Calculated properties

Within GGA-PBE, a lithium-for-magnesium substitution ($\mathrm{Li_{Mg}}$) in ordered Mg$_{0.5}$Zn$_{0.5}$O [R3m] (+0.8% biaxial strain in the (0001) plane (cubic {111}), 25% Li substitution) is found to have a net spin magnetisation per cell of 0.903 Bohr magnetons and a maximum atom-resolved spin moment of 0.218 Bohr magnetons.

Within GGA-PBEsol, Ge substituting for In in Na3AgIn2 [Fd-3m] (1 in 8) is found to have a lattice parameter a of 13.48 Å, an avg. dopant–NN distance (12 neighbors) of 3.091 Å and a relative change in volume per atom of -1.301 %.

The (10-10) surface of hcp La [P63/mmc] (15.9 Å film) was studied in revPBE+D3(BJ) (remark: doubtful: the k-mesh, or the interpolation on it, may be too coarse), where its E$_{vac}$ − E$_F$ equals 2.8 eV. Measurements on La (A3 (hexagonal), P63/mmc) find a work function of 3.3 eV (thermionic emission).

A copper-for-mercury substitution ($\mathrm{Cu_{Hg}}$) (next to 1 S and 3 Te) in ordered HgS$_{0.5}$Te$_{0.5}$ [R3m] (site fraction 1/14) was studied in LDA (remark: doubtful: it includes the strain energy of another functional's geometry), where its substitutional energy equals -0.1 eV.

Within PBE+SOC, a zinc-for-gold substitution ($\mathrm{Zn_{Au}}$) (next to 4 Au, 4 Mo and 4 Pt) in Mo$_2$Pt$_3$Au$_3$ intermetallic [P4mm] (x_Zn = 16.7%) is found to have an average DOS within approximately ±0.4 eV of the Fermi level of 1.422 states/eV per atom.

Within GGA-PBEsol, Ga substituting for Si (8-fold site) in Pt3PdGe2Si2 [Pm] (1 in 8) is found to have an average DOS within approximately ±0.4 eV of the Fermi level of 0.254 states/eV per atom.

Within rev-vdW-DF2, a 2D slab of ZrSnS$_4$ (zirconium tin sulfide) [P2/m] (1-layer) is found to have an E$_{vac}$ − E$_{VBM}$ of 6.7 eV.

A neutral lithium vacancy defect ($\mathrm{Vac_{Li}}$) in LiC (lithium carbide) [Immm] (periodic cell with 32 atoms) was studied in rSCAN, where its net spin magnetisation per cell equals 1 Bohr magnetons and its maximum atom-resolved spin moment equals 0.058 Bohr magnetons.

the (001) scheelite zirconium germanate surface (film 10.5 angstroms in thickness) was studied in HSE, where its CBM depth below vacuum equals 3.0 eV.

A neutral oxygen vacancy defect ($\mathrm{Vac_{O}}$) (next to 3 Mg and 3 Zn) in Mg$_2$ZnO$_3$ (magnesium zinc oxide) [P$\bar{3}$m1] (24-atom supercell, referenced to the pure elements) was studied in GGA-PBEsol, where its formation enthalpy equals 5.3 eV.

A 2D slab of β-indium monoselenide (2-layer slab) was studied in revPBE+D3, where its CBM depth below vacuum equals 4.4 eV. In the lab, InSe (layered, R3m) shows an electron affinity of 4.45 eV (few layers).

A nitrogen-for-oxygen substitution ($\mathrm{N_{O}}$) in 3R-copper indium oxide (site fraction 1/14) was studied in PBE+D3(BJ), where its net spin magnetisation per cell equals 1 Bohr magnetons and its maximum atom-resolved spin moment equals 0.190 Bohr magnetons.